crystal; space group; functional; conduction-band effective mass [m0]; lab value
C18H12N2O2; #2; r²SCAN+rVV10; 8.40; -
francium potassium sulfide FrKS; #129; r²SCAN+rVV10; 0.28; -
Cs2BeS2; P21/c; r²SCAN+rVV10; 0.45; -
UGeCl6; R-3; r²SCAN+U; 3.90; -
silver nickel gold fluoride AgNiAuF6; #163; r²SCAN+U; 13.00; -
C18H14N2O2S2; #14; r²SCAN+rVV10; 8.80; -
BaLaAgSe2S; #63; r²SCAN+rVV10; 0.70; -
NiCr2GeO6; #146; r²SCAN+U; 2.40; -
Fr4MnSb2Cl12; #166; r²SCAN+U+rVV10; 0.78; -
rubidium sodium thallium iodide RbNa2TlI4; #10; r²SCAN+rVV10; 0.61; -
C20H16CoN6O10; #2; r²SCAN+rVV10; 36.00; -
bismuth tellurium chloride (BiTeCl); #156; r²SCAN+rVV10; 0.21; BiTeCl (P63mc): electron mass 0.2 m_e (doped, in the basal plane, Shubnikov-de Haas oscillations)